Computed values

Q: What does LAK give for PbSn in Pmma?
A: The DOS near E_F (about ±0.2 eV) is 0.194 states/eV per atom and the ⟨v_F⟩ is 6.018 10⁵ m/s.

Task: estimate the vdW-DF-C09 result for NbPF in P-6m2.
Answer: DOS near E_F (about ±0.2 eV) 0.422 states/eV per atom

Q: What does DFT-PBEsol give for CoGe2NiSi4 in Pm?
A: The DOS near E_F (about ±0.2 eV) is 0.390 states/eV per atom.

Q: What does r2SCAN+rVV10 give for ordered FeS0.25Te0.75 in I4mm (pressurized to 6 GPa)?
A: The DOS near E_F (about ±0.2 eV) is 0.523 states/eV per atom, the spin polarization near E_F is 20.77 % and the largest atomic spin magnetic moment is 2.286 Bohr magnetons.

Task: estimate the DFT-PBEsol result for BaPbNb2O6 in P4mm (-1% biaxial strain parallel to (001)).
Answer: DOS near E_F (about ±0.2 eV) 0.286 states/eV per atom and mean in-plane stress (negative in compression) -3.468 GPa

Q: What does RPBE give for δ-HfN?
A: The DOS near E_F (about ±0.2 eV) is 0.313 states/eV per atom, the ⟨v_F⟩ is 10.65 10⁵ m/s, the G_H is 149.6 GPa, the Hill Young's modulus E_H is 375.9 GPa, the C11 is 551.1 GPa and the C12 is 110.7 GPa.
When HfN (Fm-3m) is measured, the shear modulus is 202 GPa (cubic), the Young's modulus is 420 GPa (ceramic, 298 K, stoichiometric, porosity unknown), the C11 is 679 GPa (295 K, neutron scattering) and the C12 is 119 GPa (295 K, neutron scattering).

Q: What does rSCAN give for IrPdNi2Si4 in Pm?
A: The DOS near E_F (about ±0.2 eV) is 0.230 states/eV per atom.

Q: What does vdW-DF2 give for HfTi4C2N3 in R3m (-1% biaxial strain parallel to (0001))?
A: The DOS near E_F (about ±0.2 eV) is 0.298 states/eV per atom.

Task: estimate the DFT-r2SCAN result for CoAgAl in I4mm (+0.8% strain applied along the [001] axis) (remark: doubtful).
Answer: DOS near E_F (about ±0.2 eV) 0.451 states/eV per atom

Q: What does rev-vdW-DF2 give for ScAl2BN4 in P3m1 (lattice parameters set to GaAl2BN4 values) (remark: doubtful)?
A: The DOS near E_F (about ±0.2 eV) is 0.080 states/eV per atom.

Q: What does DFT (LDA) give for ZrV2IrSi4 in Pm?
A: The DOS near E_F (about ±0.2 eV) is 0.595 states/eV per atom.

Task: estimate the DFT-PBEsol result for an ultrathin sheet of V3SSe2Te3 (remark: doubtful).
Answer: DOS near E_F (about ±0.2 eV) 0.578 states/eV per atom

Q: What does DFT-PBEsol give for TiNb3Li4 in Im-3m (-2% biaxial strain parallel to (111))?
A: The DOS near E_F (about ±0.2 eV) is 0.521 states/eV per atom, the elastic strain energy is 6.515 meV per atom and the mean in-plane stress (negative in compression) is -3.501 GPa.

Q: What does WC give for Zr3Cu4Ge2 in P-62m (+2% strain applied along the [1-100] axis)?
A: The DOS near E_F (about ±0.2 eV) is 0.385 states/eV per atom.

Task: estimate the rev-vdW-DF2 result for NbWS4 in P-6m2.
Answer: DOS near E_F (about ±0.2 eV) 0.435 states/eV per atom

Task: estimate the DFT (LDA) result for Sc3CoC4 in Immm (+1% biaxial strain in the (001) plane).
Answer: DOS near E_F (about ±0.2 eV) 0.413 states/eV per atom

Task: estimate the PBE+SOC result for Ag3In3SnSb in Pm (+2.4% biaxial strain parallel to (010)) (remark: doubtful).
Answer: DOS near E_F (about ±0.2 eV) 0.369 states/eV per atom

Task: estimate the DFT-PBEsol result for TaNbTi2Si4 in Pmmm (pressurized to 2.5 GPa).
Answer: DOS near E_F (about ±0.2 eV) 0.539 states/eV per atom

Task: estimate the DFT-PBE result for an ultrathin sheet of Ti3SeS5.
Answer: DOS near E_F (about ±0.2 eV) 0.182 states/eV per atom

Q: What does DFT-PBE give for InCuPtSn in F-43m?
A: The DOS near E_F (about ±0.2 eV) is 0.489 states/eV per atom and the ⟨v_F⟩ is 7.549 10⁵ m/s.

Q: What does rSCAN give for ordered Hf0.4Ti0.6N in I4/mmm?
A: The DOS near E_F (about ±0.2 eV) is 0.373 states/eV per atom.

Q: What does DFT-r2SCAN give for Li2NaPb in Fm-3m?
A: The DOS near E_F (about ±0.2 eV) is 0.416 states/eV per atom and the ⟨v_F⟩ is 6.605 10⁵ m/s.

Q: What does PBE+D3(BJ) give for CuO in P4_2/mmc (-0.75% biaxial strain parallel to (001))?
A: The DOS near E_F (about ±0.2 eV) is 0.550 states/eV per atom and the ⟨v_F⟩ is 3.009 10⁵ m/s.

Q: What does DFT (LDA) give for SnAlAsSe in P4/mmm?
A: The DOS near E_F (about ±0.2 eV) is 0.262 states/eV per atom and the ⟨v_F⟩ is 9.409 10⁵ m/s.